DFT results

1. LiBiO3 (R-3): optB88-vdW atomic volume 13.1 Å3/atom
2. wurtzite zinc sulfide, +2% equibiaxial strain in (0001), other strain components zero: HSE06@PBE calculated bandgap energy 3.03 eV; vs measured: unstrained ZnS (2H, P63mc): band gap 3.91 eV (2 K, gap at Gamma)
3. lanthanum vanadite (LaVO3) (Pm-3m, no. 221): PBEsol (remark: not the ground state) density ρ 6.970 g/cm3, mean NN distance 2.080 Å, a 3.841 Å, mean bond length between the La site and its 12 nearest neighbours 2.716 Å; vs measured: a = 3.91 Å (perovskite)
4. Cd3Hg3S4Se2 (Cm), -0.8% uniaxial strain along [100]: PBEsol atomic volume 26.2 Å3/atom
5. Zn3Se2 (P4mm, no. 99): PET-OMat-S (machine-learned potential) formation energy from the elements -0.25 eV atom⁻¹
6. BiInGa2O6 (P-3m1, no. 164): PBE CBM effective mass 0.25 m₀
7. Nd2Os5Co12 (R-3m, no. 166): PBE formation energy from the elements 0.04 eV atom⁻¹
8. Ti4Si3Ge (Fmmm): PBEsol density of states within about 0.4 eV of the Fermi energy 0.630 states/eV per atom
9. potassium aurate (KAuO2) (P-3m1, no. 164), at the lattice parameters of AgAuO2: PBEsol mean NN distance 2.276 Å, mean bond length between the K site and its 8 nearest neighbours 2.687 Å
10. Ge4SSe2Te (Pm), +1% uniaxial strain along [010]: rev-vdW-DF2 atomic volume 24.2 Å3/atom
11. NaGaSi2O6 (C2/c), +2.25% uniaxial strain along [010], other dimensions held: PBE energy difference ΔE with respect to the unstrained lattice 2.725 meV/atom, uniaxial stress (+ tensile, − compressive) 3.884 GPa
12. zinc metasilicate (ZnSiO3) (Cm, no. 8), uniaxially strained by +1% along [001]: MACE-MPA-0 (machine-learned potential) atomic volume 10.5 Å3/atom; vs measured: unstrained ZnSiO3 (C2/c): volume 11.05 Å³/atom (diffraction)
13. CdZnS2 (P-4m2): PBE0@PBE calculated bandgap energy 3.26 eV
14. carbon dioxide (CO2) (P3121, no. 152): CHGNet 0.3.0 (machine-learned potential) atomic volume 7.4 Å3/atom; vs measured: CO2 (Pa-3): volume 14.82 Å³/atom (150 K, diffraction)
15. CdZn2In2O6 (R3m, no. 160): PBEsol directional harmonic mean hole mass ⟨1/m_h*⟩⁻¹ 1.565 m₀
16. PrFeB4 (Pbam, no. 55): PBE formation energy from the elements -0.43 eV atom⁻¹